r2SCAN meta-GGA gives TaCu5 in #189 a density of 10.92 g cm⁻³, an average nearest-neighbor distance of 2.577 Å, a unit-cell edge length a of 4.489 Å, a c-axis length of 4.344 Å and a shortest Cu–X distance (X any atom) of 2.561 Å.

HSE06+D3(BJ) gives C22H14N2O2S in C2/c (+1.6% biaxial strain in the (100) plane, other dimensions held) (remark: doubtful) a reciprocal of the direction-averaged inverse hole effective mass of 5.995 m_0.

vdW-DF2 predicts that In4PAsSb2 in #25 (remark: doubtful: it includes the strain energy of another functional's geometry) has a total-energy difference E − E(ordered P-4m2) of -3.775 meV per atom.

DFT-LDA predicts that GeBi2Sb2S7 in #164 has a lowest optical phonon frequency at Γ (imaginary shown as negative) of 10.44 cm^-1.

As measured, unstrained Ca3SiO (Pnma) has a volume of 20.98 Å³/atom (diffraction). r2SCAN meta-GGA predicts that Ca3SiO in #74 (under uniaxial strain of -1% in the [100] direction) has a mean atomic volume of 20.8 A^3/atom.

HSE06 hybrid DFT gives Zr3Pt4P4 in I-42m (remark: doubtful: it includes the strain energy of another functional's geometry) an E_f of -0.98 eV per atom.

DFT-LDA gives Ge6Si5C5 in #8 (at 6 gigapascals) a theoretical Eg of 0.00 eV.

DFT-LDA gives InYAl2N4 in P3m1 an average electron effective mass of 0.22 m_0.

When Ta2Co (I4/mcm) is measured, a = 6.116, c = 4.969 Å (diffraction). r2SCAN meta-GGA predicts that Ta2Co in #140 has a unit-cell edge length a of 6.085 Å, a c-axis length of 4.967 Å, a density of 15.20 g cm⁻³, an average nearest-neighbor distance of 2.560 Å, a shortest Co–X distance (X in the first shell) of 2.484 Å and a first-shell Co bond distance (max.) of 2.598 Å.

GGA-PBEsol gives K2NiF4-type La2NiO4 (under +1.8% shear between [100] and [001]) (remark: not the ground state; doubtful) an E_strained − E_unstrained of 0.839 meV per atom and a τ of 1.156 GPa.

r2SCAN-L predicts that CH4As2Te in #14 has a theoretical Eg of 1.30 eV.

HSE06 hybrid DFT predicts that Y8AsP3Sb4 in #139 has a theoretical Eg of 0.00 eV.

HSE06 hybrid DFT gives W5Ni in #65 an E_f of 0.20 eV per atom.

HSE06 hybrid DFT gives NbVRu3Si2 in R3m a theoretical Eg of 0.68 eV.

DFT-LDA predicts that LaPt4Al2 in I4/mmm has a density of electronic states g(E) within roughly 0.2 eV on either side of the Fermi level of 0.398 states/eV per atom.

r2SCAN meta-GGA gives Tl4CdHgSi2Te8 in #111 (remark: doubtful) an absorption index k at 589 nm of 0.672.

HSE06 hybrid DFT predicts that Al5SeP4 in #166 has a theoretical Eg of 0.00 eV.

HSE06 hybrid DFT gives CsRbLa2O4 in #187 (under uniaxial strain of -3% in the [1-100] direction) a theoretical smallest direct gap of 4.370 eV, a median energy of optical transitions of 10.61 eV, an E_strained − E_unstrained of 8.055 meV per atom and a stress along the uniaxial loading direction (positive for tension) of -4.024 GPa.

PET-OMat-S (machine-learned potential) predicts that La2Pd4Pt2In in #12 (remark: without LO-TO splitting) has an ω_max(Γ) of 227 cm^-1.

r2SCAN meta-GGA predicts that C6GeSi5 in #156 has a density of 3.595 g cm⁻³, an average nearest-neighbor distance of 1.854 Å, a unit-cell edge length a of 3.034 Å, a c-axis length of 16.52 Å and an average of the 4 shortest interatomic distances from the C site of 1.827 Å.

PET-OMat-S (machine-learned potential) gives CaSc2Te4 in #97 an E_f of -1.09 eV per atom.

r2SCAN meta-GGA predicts that Cu6PNbS8 in #115 has a theoretical Eg of 1.53 eV.

r2SCAN meta-GGA predicts that Ge3Sn3Se5Te in #12 has an E_f of -0.21 eV per atom.

Experiment gives AuSn4 (Aea2) a volume of 24.84 Å³/atom (diffraction). SevenNet-l3i5 (machine-learned potential) predicts that η-AuSn4 in #68 has a mean atomic volume of 26.3 A^3/atom.